DFT results

| crystal | symmetry | method | average volume per atom [A^3/atom] | measured |
|---|---|---|---|---|
| Ga2O3 | Pbcn | r²SCAN | 9.4 | Ga2O3 (C2/m): volume = 10.44 Å³/atom (273 K, diffraction) |
| InSiO3 | P-31m | r²SCAN | 13.5 | - |
| TlI3 | #62 | r²SCAN | 41.8 | - |
| Mg2TiSiN4 | #31 | PET-OMat-S+D3(BJ) (machine-learned potential) | 11.4 | - |
| Hf4Co2Ni2SiGe7 | #8 | PBEsol | 15.0 | - |
| MgBe3Te4 | P-43m | PBEsol | 24.7 | - |
| Ti3Mo2Pt | #65 | MACE-MPA-0 (machine-learned potential) | 15.7 | - |
| Co3Ni | Pm-3m | MEAM (force field) | 11.0 | - |